First-principles data

| Formula | Space group | measured | Method | Volume [Å³ per atom] |
|---|---|---|---|---|
| MnRhO2(SeO3) | Pmma | - | r2SCAN+U+rVV10 | 13.1 |
| MnWSiS$_6$ | P3m1, no. 156 | - | r2SCAN+rVV10 | 18.2 |
| Mg2Mo3O8 | P63mc | volume = 10.93 Å³/atom (293 K, diffraction) | r2SCANh | 10.8 |
| As$_2$TeSe$_2$ | R$\bar{3}$m, no. 166 | - | r2SCAN+D4 | 25.4 |